* BeGa2P4Sn (I-4, no. 82): r2SCAN cell volume per atom 20.1 A^3/atom
* Mg2O4Pb (Imma, no. 74): r2SCAN cell volume per atom 12.3 A^3/atom
* Hf9HgSn2 (P42/mmc, no. 131): r2SCAN cell volume per atom 21.4 A^3/atom
* Be5Pt3Ti4 (Amm2, no. 38): r2SCAN cell volume per atom 12.8 A^3/atom
* Al2NSc6 (Fm-3m, no. 225): r2SCAN cell volume per atom 19.4 A^3/atom
* MgNSc3 (Pm-3m, no. 221): r2SCAN cell volume per atom 18.4 A^3/atom
* ErPt2 Laves phase: r2SCAN cell volume per atom 18.3 A^3/atom; vs measured: volume 18.11 Å³/atom (diffraction)
* BHf2Sb (P63/mmc, no. 194): r2SCAN cell volume per atom 18.4 A^3/atom
* Cs3Ge9Na (P4, no. 75): r2SCAN cell volume per atom 39.9 A^3/atom
* InMg2NS4Zn2 (Pca21, no. 29): r2SCAN cell volume per atom 19.7 A^3/atom
* GaPrSi (P-6m2, no. 187): r2SCAN cell volume per atom 21.6 A^3/atom
* L12 zirconium trialuminide (Pm-3m, no. 221): r2SCAN cell volume per atom 17.1 A^3/atom; vs measured: ZrAl3 (I4/mmm): volume 17.34 Å³/atom (diffraction)
* SiO2 (Pna21): r2SCAN cell volume per atom 14.7 A^3/atom; vs measured: SiO2 (P3221): volume 12.55 Å³/atom (diffraction)
* B5NiTa3 (P-62c, no. 190): r2SCAN cell volume per atom 9.8 A^3/atom
* AgAu8In2 (Immm): r2SCAN cell volume per atom 19.0 A^3/atom
* AlCuHf5Ti2 (Cmmm, no. 65): r2SCAN cell volume per atom 19.2 A^3/atom
* indium monotelluride (InTe) (Fm-3m, no. 225): r²SCAN+rVV10 cell volume per atom 29.6 A^3/atom; vs measured: volume 29.22 Å³/atom (diffraction)
* C3U2Y (I4/mmm, no. 139), ISPIN = 1: r2SCAN cell volume per atom 15.4 A^3/atom
* Cd3InNS3 (Cm, no. 8): r²SCAN+rVV10 cell volume per atom 22.4 A^3/atom
* HfIn2RhRu2 (P4/mmm, no. 123): r2SCAN cell volume per atom 16.6 A^3/atom
* C6F2NaTa6 (P-4m2, no. 115): r2SCAN cell volume per atom 11.9 A^3/atom
* aluminum antimonate (AlSbO4) (I41md, no. 109): r2SCAN cell volume per atom 10.2 A^3/atom
* Be2F11H4Lu2N (P63, no. 173): r2SCAN cell volume per atom 11.4 A^3/atom
* Zn20O19 (Pm): r2SCAN cell volume per atom 11.8 A^3/atom